orthorhombic TiGd<sub>2</sub>O<sub>5</sub> was studied in r2SCAN with independent particles and HSE06's gap, at long wavelengths, where its Δn(ω→0) in the IPA equals 0.016 and its static refractive index in the independent-particle approximation equals 2.01.
zircon VGdO<sub>4</sub> was studied in r2SCAN+U with independent particles and r2SCAN+U's gap, at long wavelengths, where its Δn(ω→0) in the IPA equals 0.184 and its static refractive index in the independent-particle approximation equals 2.16.
GaMgAgSe<sub>3</sub> [Cm] was studied in r2SCAN+rVV10 with independent particles and HSE06's gap, at long wavelengths, where its Δn(ω→0) in the IPA equals 0.031 and its static refractive index in the independent-particle approximation equals 2.47.
In the lab, CdS (F-43m) shows a refractive index of 2.5 (hawleyite, at 589 nm). In the lab, CdS (P63mc) shows a size of the birefringence of 0.018 (single crystal, at 650 nm). zinc-blende CdS was studied in r2SCAN with independent particles and G0W0's gap, at long wavelengths, where its Δn(ω→0) in the IPA equals 0.000 and its static refractive index in the independent-particle approximation equals 2.26.
Within r2SCAN with independent particles and HSE06's gap, at long wavelengths, Pb<sub>2</sub>OF<sub>2</sub> [P4<sub>2</sub>/nmc] is found to have a Δn(ω→0) in the IPA of 0.022 and a static refractive index in the independent-particle approximation of 2.00.
CsAs2Te4 [P1] was studied in r2SCAN+rVV10 with independent particles and HSE06's gap, at long wavelengths, where its Δn(ω→0) in the IPA equals 0.602 and its static refractive index in the independent-particle approximation equals 3.30.
Mg<sub>3</sub>Sr<sub>2</sub>H<sub>10</sub> [C2/m] was studied in r2SCAN with independent particles and HSE06's gap, at long wavelengths, where its Δn(ω→0) in the IPA equals 0.016 and its static refractive index in the independent-particle approximation equals 1.94.
Within r2SCAN+U with independent particles and r2SCAN+U's gap, at long wavelengths, double perovskite Ba2MnMoO6 [Fm-3m] is found to have a Δn(ω→0) in the IPA of 0.000 and a static refractive index in the independent-particle approximation of 2.37.
MnNiCuO<sub>4</sub> [Imma] was studied in r2SCAN+U with independent particles and r2SCAN+U's gap, at long wavelengths, where its Δn(ω→0) in the IPA equals 0.554 and its static refractive index in the independent-particle approximation equals 2.80.
Measurements on Ta2MgO6 (P42/mnm) find a refractive index of 2.18 (along c, direct focusing in a polarizing microscope). trirutile Ta<sub>2</sub>MgO<sub>6</sub> was studied in r2SCAN with independent particles and HSE06's gap, at long wavelengths, where its Δn(ω→0) in the IPA equals 0.088 and its static refractive index in the independent-particle approximation equals 2.10.
ordered Sb<sub>2</sub>Te<sub>1.5</sub>S<sub>1.5</sub> [Pmc2<sub>1</sub>] was studied in r2SCAN with independent particles and HSE06's gap, at long wavelengths, where its Δn(ω→0) in the IPA equals 0.765 and its static refractive index in the independent-particle approximation equals 4.66.
ScCrOS2 [Pnma] was studied in an independent-particle absorption spectrum (r2SCAN, shifted to HSE06's gap), where its Δn(ω→0) in the IPA equals 0.220, its static refractive index in the independent-particle approximation equals 2.80, its high-frequency dielectric constant ε<sub>∞</sub> in the independent-particle approximation equals 7.86, its maximum theoretical power conversion efficiency (PCE) of a solar absorber layer 50 nm thick equals 6.3 % and its theoretical optical absorption edge minus bandgap equals 0.29 eV.